{"formula": "MgZnAl4Te8", "sg": "F-43m, no. 216", "xc": "MACE-MPA-0 (machine-learned potential)", "formation energy per atom [eV per atom]": -0.5}
{"formula": "fcc Cu", "xc": "PBEsol", "bulk modulus K [GPa]": 165, "measured": "bulk modulus = 131 GPa"}
{"formula": "tetragonal ZrO2", "xc": "PBEsol", "mean atomic volume [Å3/atom]": 11, "measured": "volume = 11.13 Å³/atom (diffraction)"}
{"formula": "A15 V3Pb", "sg": "Pm-3n, no. 223", "case": "uniaxial [111] strain of -0.8%", "xc": "SevenNet-0 (machine-learned potential)", "strain energy [meV/atom]": 0.198, "uniaxial normal stress (compression negative) [GPa]": -0.502}
{"formula": "Ga3N2As", "sg": "Imm2", "case": "+2.25% shear strain between [100] and [010]", "xc": "PBE", "N(E) within ~0.2 eV of EF [states/eV per atom]": 0.048, "strain energy [meV/atom]": 1.037, "shear component of the stress tensor [GPa]": 0.984}
{"formula": "TaWCO", "sg": "P3m1", "case": "on the lattice of TaWCN", "xc": "PBE", "N(E) within ~0.2 eV of EF [states/eV per atom]": 0.866, "average electron speed at the Fermi level [10⁵ m/s]": 2.147}
{"formula": "Ta3W2Cr3N4", "sg": "P4mm, no. 99", "xc": "r2SCAN", "N(E) within ~0.4 eV of EF [states/eV per atom]": 0.333}
{"formula": "ordered GeS1.5Se0.5", "case": "atomically thin sheet, lattice parameters set to Sn2S3Se values", "xc": "HSE06@PBE", "remark": "doubtful", "ionization energy [eV]": 7.2}
{"formula": "bcc Ni", "xc": "LDA", "N(E) within ~0.2 eV of EF [states/eV per atom]": 1.746, "average electron speed at the Fermi level [10⁵ m/s]": 2.681, "spin polarisation near the Fermi level [%]": -46.03, "largest single-site spin moment (m_max) [μ_B]": 0.479, "energy relative to fcc [meV/atom]": 109.7, "measured": "Ni (Fm-3m): ordered moment = 0.6 μB (for Ni, reduced to saturation at 0 K)"}
{"formula": "ZrTaSiPb", "sg": "Pmmm, no. 47", "case": "at 12 GPa", "xc": "PBEsol", "N(E) within ~0.2 eV of EF [states/eV per atom]": 0.503}
{"formula": "LaNiCoGe2", "sg": "I-4m2", "xc": "PET-OMat-S (machine-learned potential)", "C44 [GPa]": 63.97}
{"formula": "ReSSe", "sg": "R3m, no. 160", "xc": "LDA", "formation energy per atom [eV per atom]": -0.3}
{"formula": "CsCl-type BeNi", "case": "ε_biax = +1.6% in the (001) plane, all other strains zero", "xc": "PET-MAD-S 1.6 (machine-learned potential)", "lowest Γ-point phonon frequency excluding acoustic modes (imaginary reported as negative) [cm^-1]": 470.3}
{"formula": "NaScMn4As4", "sg": "C2/m", "case": "+2% biaxial strain in the (010) plane", "xc": "PBE", "N(E) within ~0.2 eV of EF [states/eV per atom]": 0.602, "spin polarisation near the Fermi level [%]": -11.35, "largest single-site spin moment (m_max) [μ_B]": 2.032}
{"formula": "W3MoO12", "sg": "Amm2", "case": "+1.2% uniaxial strain along [010]", "xc": "PBE0@PBE", "computed minimum direct energy gap [eV]": 2.600}
{"formula": "Ge2Sb2Te5", "sg": "Cm", "xc": "vdW-DF", "formation energy per atom [eV per atom]": -0.1, "measured": "Ge2Sb2Te5 (layered tetradymite-like, P-3m1): formation enthalpy = -96.16 kJ/mol (298 K, silver-saturated, extrapolated from 455-505 K, EMF of galvanic cells)"}
{"formula": "CoRuNi2Ge4", "sg": "Pm, no. 6", "xc": "MACE-MPA-0 (machine-learned potential)", "remark": "without LO-TO splitting", "ω_max(Γ) [cm^-1]": 258}
{"formula": "In4Al3P3As4", "sg": "R3m, no. 160", "xc": "PBEsol", "hole effective mass (harmonic mean over directions) [m0]": 0.147}
{"formula": "Hg2SnSe2Te", "sg": "I4/mmm, no. 139", "xc": "MACE-MPA-0 (machine-learned potential)", "remark": "without LO-TO splitting", "ω_max(Γ) [cm^-1]": 133}
{"formula": "HgPBr", "sg": "Cm, no. 8", "xc": "PBE+D3(BJ)", "shortest Hg–neighbor distance in the first coordination shell [angstrom]": 2.545, "first-shell Hg bond distance (max.) [angstrom]": 2.552}
{"formula": "Sc2AlN3", "sg": "I4/mmm", "xc": "r2SCAN", "mean atomic volume [Å3/atom]": 10}
{"formula": "LaYAl2S6", "sg": "R32, no. 155", "xc": "PBEsol", "hole effective mass (harmonic mean over directions) [m0]": 0.447}
{"formula": "orthorhombic PtGe", "xc": "PBE", "remark": "doubtful: it includes the strain energy of another functional's geometry", "formation energy per atom [eV per atom]": -0.5, "measured": "formation enthalpy = -90.79 kJ/mol (direct synthesis calorimetry)"}
{"formula": "TaSi3C4", "sg": "P3m1, no. 156", "xc": "PBEsol", "formation energy per atom [eV per atom]": 0.0}
{"formula": "Zn2TiGeO6", "sg": "R3", "case": "on the lattice of Zn2SnGeO6", "xc": "PBE+rVV10L+U", "computed minimum direct energy gap [eV]": 2.718}
{"formula": "GaAlO3", "sg": "R3c, no. 161", "case": "uniaxial [0001] strain of +1.6%", "xc": "PBE0@PBE", "computed minimum direct energy gap [eV]": 6.369, "measured": "GaAlO3 (alloy, R-3c): band gap = 6.45 eV (film, XPS energy-loss onset)"}
{"formula": "BAlN2", "sg": "P-4m2", "case": "-0.5% biaxial strain in the (001) plane", "xc": "PBEsol", "strain energy [meV/atom]": 0.798, "average in-plane stress (σxx + σyy)/2 (tensile > 0) [GPa]": -2.500}
{"formula": "Sn3Ge5S4Se4", "case": "atomically thin sheet, +2% in-plane biaxial strain", "xc": "LDA+SOC", "remark": "doubtful", "conduction band minimum below the vacuum level [eV]": 4.2}
{"formula": "InAlAsBi", "sg": "Pmm2, no. 25", "case": "biaxially strained by -2% in the (100) plane", "xc": "PBEsol", "mean atomic volume [Å3/atom]": 29}
{"formula": "TiTa3", "sg": "R-3m, no. 166", "xc": "PW91", "computed bandgap [eV]": 0.0}
{"formula": "Zn3S2Se", "sg": "P3m1, no. 156", "case": "biaxially strained by +1.2% in the (0001) plane", "xc": "PBEsol", "mean atomic volume [Å3/atom]": 21}
{"formula": "4H-Ag", "sg": "P63/mmc", "xc": "PBE", "C13 [GPa]": 65.10, "C33 [GPa]": 154.7, "C44 [GPa]": 26.50}